First-principles data

Within SOGGA, La3AsS3 (P21/m) is found to have a lowest optical phonon at the zone centre (negative if imaginary) of 27.25 cm⁻¹.
In2ZrCl6 (P-31m) (at 3 GPa) was studied in SCAN0, where its calculated band gap equals 3.15 eV.
VCo2Pt (P4/mmm) was studied in r2SCAN meta-GGA (remark: doubtful), where its lattice constant a equals 3.686 Å, its lattice constant c equals 3.660 Å, its density equals 12.15 g/cm³ and its mean distance to the nearest neighbour equals 2.597 Å.
Co$_2$AgCu$_3$Al$_2$ (R3m) was studied in SevenNet-l3i5 (machine-learned potential), where its elastic constant C44 equals 21.59 GPa, its Poisson's ratio (Hill average) equals 0.401, its longitudinal speed of sound in a polycrystal equals 4.530 km/s, its transverse speed of sound in a polycrystal equals 1.843 km/s and its elastic Debye temperature equals 266.6 K.
Within EAM (force field), Cu$_5$Ni$_3$ (Cmmm) (remark: without LO-TO splitting) is found to have a highest zone-center phonon frequency of 295 cm-1.
SnPt2SSe5 (P3m1) (-2.4% biaxial strain in the (0001) plane) was studied in r²SCAN+D3(BJ), where its energy relative to the unstrained cell equals 13.99 meV/atom and its mean in-plane stress, positive in tension equals -4.234 GPa.
Pt4ZnO8 (R-3m) was studied in WC, where its density of states within about 0.4 eV of the Fermi level equals 0.417 states/eV per atom.
ordered Cd$_{0.75}$Zn$_{0.25}$S$_{0.5}$Te$_{0.5}$ (R3m) was studied in MS0, where its hole mass (harmonic mean over directions) equals 0.262 m_e.
Zr$_3$Hf$_2$TiGe$_2$P (Ama2) was studied in optPBE-vdW, where its density of states within about 0.4 eV of the Fermi level equals 0.472 states/eV per atom.
LaSiO (R$\bar{3}$m) was studied in PBE0-1/3, where its calculated smallest direct gap equals 2.283 eV and its median energy of the optical transitions equals 5.301 eV.
CaLaAuZn (F-43m) was studied in PET-OMAD-S (machine-learned potential), where its longitudinal speed of sound in a polycrystal equals 3.483 km/s, its transverse speed of sound in a polycrystal equals 1.855 km/s and its elastic Debye temperature equals 212.7 K.
Within LAK, ZrTaGaC (P-3m1) is found to have a reflectance at 589 nm of 45.27 %, a refractive index at 589 nm of 3.320, an extinction coefficient at 589 nm of 2.367, a refractive index at 193 nm of 1.998 and an extinction coefficient at 193 nm of 2.166.
Within DFT (PBEsol), La5Ga4 (C2/m) (remark: without LO-TO splitting) is found to have a highest zone-center phonon frequency of 191 cm-1.
Within rVV10, GeH$_3$F$_2$NOS (P$\bar{1}$) (under an applied pressure of 0.5 GPa) (remark: doubtful) is found to have a hole mass (harmonic mean over directions) of 4.484 m_e.
RbAg$_3$F$_6$ (Cmmm) was studied in r2SCAN meta-GGA, where its formation energy equals -1.64 eV/atom.
ordered Mg$_{0.25}$Cd$_{0.75}$Se$_{0.25}$Te$_{0.75}$ (Cm) was studied in HSE06 hybrid DFT, where its formation energy equals -0.75 eV/atom.
Within r²SCAN+D3(BJ), PdNb$_2$S$_6$ (C2/m) (under an applied pressure of 0.5 GPa) is found to have a density of states within about 0.2 eV of the Fermi level of 0.141 states/eV per atom.
Y$_6$In$_3$O$_2$ (I4/mmm) (+2.4% biaxial strain in (001), no Poisson relaxation) was studied in HSE06 hybrid DFT, where its calculated band gap equals 0.00 eV.
Within r2SCAN meta-GGA, Pb$_3$Nb$_2$O$_8$ (R$\bar{3}$m) is found to have a hole mass (harmonic mean over directions) of 0.922 m_e.
GaP5 (Cc) (at 6 GPa) was studied in SOGGA, where its density of states within about 0.4 eV of the Fermi level equals 0.254 states/eV per atom.
Within r²SCAN+SOC, Ta2N (P-31m) (+2.4% uniaxial strain along [1-100]) is found to have a volume of 13.4 Å³/atom.
ordered Ba$_{0.5}$Sr$_{0.5}$TiSn$_2$O$_6$ (I4mm) was studied in DFT (PBEsol), where its calculated band gap equals 1.22 eV.
Within DD-PBE0+SOC, Te₂SbAsCl₂ (#8) (remark: doubtful: the k-points may have missed a band edge, or a crossing of bands) is found to have a calculated band gap of 0.97 eV.
AsSb (Fm$\bar{3}$m) was studied in rev-vdW-DF2, where its volume equals 24.8 Å³/atom. In the lab, AsSb (R-3m) shows a volume of 25.35 Å³/atom (diffraction).